Computed values

* KTmO2 (P63/mmc): a fit to the RPA's screening (on r²SCAN's bands) screening wave vector 1.40 Å⁻¹
* N2TiZn (P-4m2): evGW0 calculated energy band gap 2.92 eV
* L12 LaSn3 (Pm-3m): r²SCAN+rVV10 K0 62 GPa [observed: bulk modulus = 51.5 GPa (295 K, from elastic constants of the neutron phonon dispersion)]
* CMgSc3 (Pm-3m): r²SCAN ρ 2.90 g/cm^3, formation energy ΔEcp relative to the most competing phases -25 meV per atom, electronic DOS g(EF) 0.49 per eV per atom